Computed values

With DFT-r2SCAN, we obtain for SrTeO4 (P2/c) an E_form of -2.0 eV atom⁻¹.
With r2SCAN+rVV10, we obtain for CuInSn (P4/nmm) a density of states within about 0.2 eV of the Fermi energy of 0.378 states/eV per atom.
Calculations on monoclinic SbSO3F (P21/m, No. 11) with r2SCANh yield a calculated smallest direct gap of 4.960 eV.
With DD-RSH-CAM, we obtain for cubic ZnTe a calculated bandgap of 2.4 eV. In the lab, it shows a band gap of 2.26 eV.
With EAM (force field), we obtain for tetragonal ZrTiAg (I4mm, No. 107) a lowest zone-centre optic mode frequency (negative when imaginary) of 110.4 1/cm.
Calculations on Be3Zn3SeTe5 (P3m1) with DFT-r2SCAN yield a volume of 25 Å^3/atom.
Calculations on RhCoAl2 (Fm-3m) with DFT (LDA) yield a volume of 12 Å^3/atom.
Calculations on Sn3Si2Ge (Cm) with DFT-r2SCAN yield a largest normal-mode wavenumber at the simulation cell's Brillouin-zone center of 382.8 1/cm and a mixing enthalpy with respect to Imm2 SnGe and Imm2 SnSi of 11.72 meV per atom.
Calculations on Cs2Mn4Se3S (Amm2) with DFT-PBEsol (remark: not the ground state) yield a bulk modulus B of 62 GPa.
Calculations on orthorhombic Ba3SnS4 (Pmm2, No. 25) with DFT-HSE06 (remark: without LO-TO splitting) yield a highest optical phonon frequency at Γ of 245 1/cm.
With DFT-PBEsol, we obtain for MnTe5 (P2/m) a bulk modulus B of 31 GPa.
With DFT-HSE06, we obtain for trigonal AcCuTeO6 (P312, No. 149) ([11-20]–[0001] shear strain: +3.6%) (remark: without LO-TO splitting) a highest optical phonon frequency at Γ of 735 1/cm.
With DFT-r2SCAN, we obtain for orthorhombic RuRhAl (Cmcm, No. 63) (using the RuCoAl cell parameters) an average nearest-neighbour interatomic distance of 2.475 Å and an average nearest-neighbor distance at the 14-coordinate Rh site of 2.727 Å.
Calculations on hexagonal TiMoSe4 (P-6m2, No. 187) with GFN1-xTB (tight binding) (remark: doubtful: it relaxed to a cell whose proportions differ from the given one's by over 8%) yield a density of states within about 0.2 eV of the Fermi energy of 0.760 states/eV per atom.
With DFT-PBEsol, we obtain for monoclinic RbAgO2 (C2/c, No. 15) a lowest zone-centre optic mode frequency (negative when imaginary) of 67.39 1/cm, an average high-frequency dielectric constant of 3.756 and a n∞ (orientational average) of 1.938.
Calculations on tetragonal Cd2SeTe (P4/nmm, No. 129) with DFT-HSE06 yield a density of states within about 0.2 eV of the Fermi energy of 0.131 states/eV per atom.